First-principles data

hybrid DFT (HSE06) predicts that Mg3Y2Co2 [Cmmm] has a DOS within ~0.2 eV of E_F of 0.409 states/eV per atom. DFT (r2SCAN) gives CaMg2Ir [Cmcm] a volume per atom of 22 Å³ per atom. DFT-PBEsol predicts that a (10-10) film of LiLaAg2P2 (about 15 Å thick (on the ordered crystal's own axes), with In for the outermost Ag) has a theoretical energy band gap of 0.0 eV. DFT-PBEsol gives a substitutional Ti impurity at the Ca site in CaMg2La [Fm-3m] (1 in 8) a lattice parameter a of 7.764 Å, a ⟨d⟩ from the doped site to its 8 NNs of 3.191 Å and a per-atom volume change ΔV/V_0 of -2.687 %. hybrid DFT (HSE06) gives NaAuSe2 [P21/c] a theoretical energy band gap of 1.7 eV. optB88-vdW gives CsSrBiBr6 [P312] a theoretical energy band gap of 3.6 eV. DFT-PBEsol predicts that Si substituting for P in HgSbP [P3m1] (1 in 24) has a substitution energy of 0.2 eV. r2SCAN+D3(BJ) gives La2AgGa2 [P4/mbm] a theoretical energy band gap of 0.0 eV. r2SCAN+D3(BJ) gives Nb2SiSTe [P3m1] a lattice parameter a of 3.589 Å, a c lattice constant of 9.279 Å, a mass density of 5.994 g/cc, a mean NN distance of 2.570 Å and an average bond length from Te to its 3 closest atoms of 2.834 Å. DFT (r2SCAN) gives the (10-10) surface plane of Y3RhIn2Al3 [P-62m] (6.2 Å film) a work function of 3.4 eV. DFT-PBEsol gives the (010) surface plane of SrY2Te4 [Cmcm] (14.2 Å film) a work function of 5.2 eV. HISS predicts that the (10-11) surface plane of SrPtO3 [R-3] (9.2 Å film) has an ionization energy of 6.3 eV. As measured, YFeCo3B (P6/mmm) has an ordered moment of 1.1 μB (for Fe, 300 K, 6i site, neutron diffraction). DFT (r2SCAN) predicts that YFeCo3B [P6/mmm] has a DOS within ~0.4 eV of E_F of 0.689 states/eV per atom, a spin polarisation near the Fermi level of -47.42 % and a largest on-site spin moment of 2.928 μ_B. DFT-PBEsol predicts that a substitutional I impurity at the Se site (next to 1 Pd and 3 Rh) in Rh5PdSe8 [F222] (1 in 16) has a DOS within ~0.4 eV of E_F of 0.532 states/eV per atom. PBEsol+SOC gives a substitutional Ag impurity at the Zn site in ilmenite-type ZnTiO3 (1 in 8) a total spin magnetic moment of the cell of 0.993 μ_B, a largest on-site spin moment of 0.401 μ_B and a maximum absolute site-resolved orbital moment m_orb of 0.078 μ_B. In experiments on undoped PbSe (Fm-3m), the band gap is 0.27 eV (powder, diffuse reflectance). hybrid DFT (HSE06) gives a substitutional Hf impurity at the Pb site in clausthalite (PbSe) (6.25% Hf) (remark: doubtful: the moment doesn't fit the electron count, so bands are partly filled on this k-mesh) a theoretical widest band gap in the vicinity of the Fermi level of 1.119 eV, a theoretical HOMO-LUMO energy gap ΔE_HL of 0.000 eV, a total spin magnetic moment of the cell of 0.772 μ_B and a largest on-site spin moment of 0.079 μ_B. DFT (r2SCAN) gives the (100) surface plane of LuVO3 [Pnma] (8.3 Å film) an ionization energy of 3.7 eV. hybrid DFT (HSE06) gives a substitutional Rh impurity at the Sr site in cubic SrTiO3 (1 in 8) (remark: doubtful: the cell's symmetry or starting geometry may have kept it from a lower structure) a substitution energy of 8.4 eV. vdW-DF predicts that a neutral Se monovacancy (6-fold site) in La6YSe8 [I4/mmm] (30-atom cell, from the pure elements) (remark: doubtful: it includes the strain energy of another functional's geometry) has an E_form of 4.7 eV. DFT (r2SCAN) gives Mn substituting for Cu in CuAl5 [P-3m1] (1 in 4) a lattice parameter a of 2.807 Å, a c lattice constant of 13.29 Å, a ⟨d⟩ from the doped site to its 12 NNs of 2.707 Å and a per-atom volume change ΔV/V_0 of 0.424 %. DFT (r2SCAN) predicts that Ba3FeSb2O6 [P-3m1] (remark: not the ground state) has a net magnetic moment μ of 0.3 μ_B/atom. DFT-PBEsol predicts that MnRu3Ir2 [P2/m] has a formation energy per atom of 0.0 eV atom⁻¹. DFT (r2SCAN) predicts that the (11-20) surface of Fe3CoNi [R3m] (3.7 Å film) (remark: not the ground state) has a DOS within ~0.2 eV of E_F of 0.722 states/eV per atom, a spin polarisation near the Fermi level of -57.93 % and a largest on-site spin moment of 3.152 μ_B. hybrid DFT (HSE06) predicts that SrCaO2 [P4/mmm] has a theoretical energy band gap of 4.9 eV. SCAN predicts that a substitutional Ge impurity at the Al site in purple gold (AuAl2) (1 in 16) (remark: doubtful: it includes the strain energy of another functional's geometry) has a substitution energy of 1.0 eV. hybrid DFT (HSE06) gives Au2Cu [I4/mmm] (remark: doubtful: it includes the strain energy of another functional's geometry) a formation energy per atom of -0.1 eV atom⁻¹. DFT (r2SCAN) predicts that the (100) surface plane of Ta2NbMo8 [C2/m] (7.8 Å film) has a specific surface energy of 3.4 J/m2. hybrid DFT (HSE06) gives a substitutional Cd impurity at the Sc site (site 2 of 3) in Y2Sc3AlN6 [C2] (1 in 9) a theoretical widest band gap in the vicinity of the Fermi level of 1.770 eV and a theoretical HOMO-LUMO energy gap ΔE_HL of 0.000 eV. hybrid DFT (HSE06) gives the (11-20) surface of MgHfAs2 [R3m] (7.6 Å film) a theoretical E_g^dir of 0.582 eV. DFT (r2SCAN) predicts that a (10-10) film of Ca2Pd4InSn (about 8 Å thick, with Mg for the outermost Ca) has a work function of 3.9 eV. Measurements on bulk Ba2CaWO6 (I4/m) find an optical gap of 3.6 eV (at room temperature, from the onset of optical absorption). WC gives the (010) surface plane of Ba2CaWO6 [C2/m] (8.8 Å film) a theoretical energy band gap of 2.4 eV. DFT-PBEsol gives the neutral B interstitial in Sc2CrPt9 [P4/mmm] (24-atom cell, from the pure elements) an E_form of -0.1 eV.